Calculated properties

crystal & space group & case & functional & remark & result & measured \\
\hline
TiZn7 & Fm-3m, #225 & - & HSE06 & - & energy of formation -0.1 eV/atom & - \\
GeSi7 & Cm, #8 & (010)-plane biaxial strain: -0.8% & PBEsol & - & volume 20 Å³/atom & - \\
AuGaSTe & Cc, #9 & - & r²SCAN & - & volume 26 Å³/atom & - \\
Cd2Pb & Fm-3m, #225 & - & r²SCAN & - & lowest optical phonon at the zone centre (negative if imaginary) 77.19 cm⁻¹ & - \\
2H-MoTe2 & P63/mmc & - & r2SCAN+rVV10 & - & computed smallest direct gap 1.085 eV & smallest direct gap 1.03 eV (room-temperature photoluminescence) \\
CrMoRu6 & P-6m2 & +3% uniaxial strain along [11-20] & TM & - & computed band gap 0.0 eV & - \\
NaAlSiS4 & I-4, #82 & - & r²SCAN & - & volume 23 Å³/atom & - \\
TiFe2AlO6 & P4/mmm & - & PBEsol & doubtful & density of states within about 0.2 eV of the Fermi level 0.771 states/eV per atom; spin polarisation near the Fermi level -55.70 %; largest spin moment on one atom 2.132 μB & - \\
LiCdAlTe3 & Cm, #8 & - & PBEsol & doubtful & hole mass (harmonic mean over directions) 0.380 m_e & - \\
Cu2HgPbS3Se & Cm, #8 & - & PBEsol & - & volume 22 Å³/atom & - \\
GaAl5P5As & P3m1, #156 & (0001)-plane biaxial strain: -3.6% & GFN1-xTB (tight binding) & - & energy relative to the unstrained cell 29.10 meV/atom; mean in-plane stress, positive in tension -6.342 GPa & - \\
MgZnCo4S8 & F-43m & -3% biaxial strain in the (111) plane, other dimensions held & PBEsol & - & energy relative to the unstrained cell 26.60 meV/atom; mean in-plane stress, positive in tension -9.337 GPa & - \\
Mn6FeGaC2 & Fm-3m & - & vdW-DF-cx & - & net moment 1.4 μB/atom & - \\
VZnCd2Sn3 & C2/m & - & HSE06 & not the ground state & net moment 0.4 μB/atom & - \\
Ag3Cu4 & I4/mmm, #139 & (001)-plane biaxial strain: -2% & EAM (force field) & doubtful: it relaxed to a cell whose proportions differ from the given one's by over 8% & volume 14 Å³/atom & - \\
Ba2TlNbO6 & R-3, #148 & +0.8% axial strain in the [0001] direction & r²SCAN & doubtful & hole mass (harmonic mean over directions) 0.733 m_e & - \\
CdMg3Zn4Se8 & P3m1, #156 & - & PBEsol & - & lowest optical phonon at the zone centre (negative if imaginary) 19.09 cm⁻¹ & - \\
MnRhPd6 & Fmmm, #69 & constrained to the MnRhNi6 lattice & PBEsol & - & mean distance to the nearest neighbour 2.474 Å; mean distance from the Pd site to its 12 nearest neighbours 2.507 Å & - \\
Zr3PdSi3 & C2/m & - & PBEsol & - & volume 17 Å³/atom & - \\
titanium monoxide & P-62m, #189 & (0001)-plane biaxial strain: +0.75% & r²SCAN & - & volume 10 Å³/atom & unstrained TiO (Fm-3m): volume 9.89 Å³/atom (diffraction) \\
CsNbS2 & P-6m2, #187 & - & PET-OMat-S (machine-learned potential) & - & bulk modulus 70 GPa & - \\
Li2GeTe3 & Cm & Cm order & PBEsol & - & density 4.923 g/cm³; mean distance to the nearest neighbour 2.721 Å; lattice constant a 6.793 Å; lattice constant b 12.58 Å; lattice constant c 7.967 Å; β of the conventional cell 111.6 ° & - \\
La5YAs6 & C2/m & - & SevenNet-0 (machine-learned potential) & - & shear modulus (Hill average) 27.29 GPa; Young's modulus (Hill average) 71.68 GPa; Poisson's ratio (Hill average) 0.313; longitudinal speed of sound in a polycrystal 4.107 km/s; transverse speed of sound in a polycrystal 2.141 km/s; elastic Debye temperature 233.1 K & - \\
C16H4Br4N4 & P-1, #2 & (100)-plane biaxial strain: +1.2% & rVV10 & doubtful & mean electron mass 2.99 m_e & - \\